Calculated properties

BaMg2Si2Sr (space group No. 99), -2.4% uniaxial strain along [100]; PBEsol; V/N: 26.0 Å^3/atom
Ca4NiCu3 (space group Pmm2); PBEsol; V/N: 22.3 Å^3/atom
CdHg2Te4Zn (space group No. 160); LDA; V/N: 32.6 Å^3/atom
spinel CdIn2O4 (space group No. 227), at 4 GPa; PET-MAD-S 1.6+D3(BJ) (machine-learned potential); V/N: 13.4 Å^3/atom; vs lab value: CdIn2O4 (Fd-3m) at ambient pressure: volume 13.75 Å³/atom (diffraction)
GaHSiSr (space group No. 156); r2SCAN; V/N: 18.7 Å^3/atom; vs lab value: volume 19.00 Å³/atom (diffraction)
Bi2S4Sr (space group No. 166), R-3m order with 20% unlike pairs; rev-vdW-DF2; V/N: 26.2 Å^3/atom
Cd5MgSe4Te2 (space group No. 156); HSE06; V/N: 30.6 Å^3/atom
AgYPo2 (space group Fd-3m); PBEsol; V/N: 29.9 Å^3/atom
CaO2Sn (space group No. 59); r2SCAN+rVV10; V/N: 18.2 Å^3/atom
BaSr2S3 (space group C2/m); PBEsol; V/N: 28.3 Å^3/atom
As2Ba3In2P2 (space group No. 8), -1.5% biaxial strain in the (001) plane; r2SCAN; V/N: 30.3 Å^3/atom
C15 Ni2Sc, +1% uniaxial strain along [001]; PBEsol; V/N: 13.2 Å^3/atom; vs lab value: unstrained Ni2Sc (Fd-3m): volume 13.72 Å³/atom (diffraction)
AlMnPt2 (space group No. 65), +1% biaxial strain in the (010) plane; PBEsol (remark: not the ground state); V/N: 14.3 Å^3/atom
Sn2Ge5Si (space group Pmm2); PBEsol; V/N: 25.3 Å^3/atom
Co6FeHf2 (space group No. 12), +1% biaxial strain in the (010) plane; PBEsol; V/N: 12.4 Å^3/atom
La2O7Zr2 (space group No. 12), -3% biaxial strain in the (001) plane; PBEsol; V/N: 17.5 Å^3/atom; vs lab value: unstrained La2O7Zr2 (Fd-3m): volume 14.35 Å³/atom (diffraction)
Na2TlBr3 (space group Immm); PBEsol; V/N: 29.5 Å^3/atom
CdPt6Ti (space group No. 123); r2SCAN; V/N: 15.6 Å^3/atom
Ir3Si (space group No. 225); SCAN+rVV10; V/N: 13.6 Å^3/atom
Al (space group No. 229), at 2.5 GPa; SCAN; V/N: 16.2 Å^3/atom; vs lab value: Al (Fm-3m) at ambient pressure: volume 16.41 Å³/atom (diffraction)
Mo3Zr (space group No. 225); PET-OMat-S (machine-learned potential); V/N: 16.9 Å^3/atom
MnCo3Ga2 (space group P-3m1); r2SCAN; V/N: 11.6 Å^3/atom
BiFTe (space group No. 186); rev-vdW-DF2; V/N: 27.2 Å^3/atom
AgPt2Ru3 (space group No. 8); r2SCAN; V/N: 14.7 Å^3/atom
Fe3Ni5 (space group R-3m), at 5 GPa; PET-OMat-S (machine-learned potential); V/N: 10.3 Å^3/atom
Mo2NbW4 (space group No. 8); r2SCAN; V/N: 16.1 Å^3/atom
AsCuN2 (space group No. 122); PBEsol; V/N: 11.1 Å^3/atom
SnS2 (space group R-3m), +1% biaxial strain in the (10-10) plane; r2SCAN+D3(BJ); V/N: 23.4 Å^3/atom
PbPd2 (space group No. 194); r2SCAN; V/N: 18.0 Å^3/atom
BaMn2Ge2 (space group I4/mmm), spins alternating (100) planes; PBEsol; V/N: 20.5 Å^3/atom
Ag3AuS2 (space group No. 155); r2SCAN; V/N: 23.7 Å^3/atom; vs lab value: Ag3AuS2 (P4132): volume 19.13 Å³/atom (diffraction)
AgSn (space group No. 221); PBEsol; V/N: 21.3 Å^3/atom